Simulation summary

Task: estimate the PBEsol result for rock-salt CaS (Fm-3m).
Answer: mean atomic volume 22.3 Å3/atom
Measurements on it find a volume of 23.03 Å³/atom (diffraction).

Q: What does PET-OMAD-S (machine-learned potential) give for alpha-germanium telluride (R3m) (under biaxial strain of -1.2% in the (0001) plane)?
A: The mean atomic volume is 25.8 Å3/atom.
In the lab, unstrained GeTe (Fm-3m) shows a volume of 26.81 Å³/atom (diffraction).

Task: estimate the r2SCAN result for trigonal ordered In0.5Al0.5P (P3m1).
Answer: mean atomic volume 23.0 Å3/atom

Q: What does r2SCAN give for tetragonal TiSi3C4 (P-4m2) (under biaxial strain of -1% in the (001) plane)?
A: The mean atomic volume is 10.9 Å3/atom.